| compound | symmetry | system | theory | volume [Å³/atom] | lab value |
|---|---|---|---|---|---|
| ZnSnO3 | C2/m | -2% uniaxial strain along [010] | PET-OMat-S (machine-learned potential) | 12.7 | - |
| tetragonal Re₂AgGa | P4/mmm, no. 123 | - | DFT-PBEsol | 14.7 | - |
| Zn3S2Se | Cm | - | DFT-PBE | 21.3 | - |
| α-SnSe | Pnma, no. 62 | biaxially strained by +1.2% in the (100) plane | rev-vdW-DF2 | 27.9 | unstrained SnSe (Fm-3m): volume 27.27 Å³/atom (diffraction) |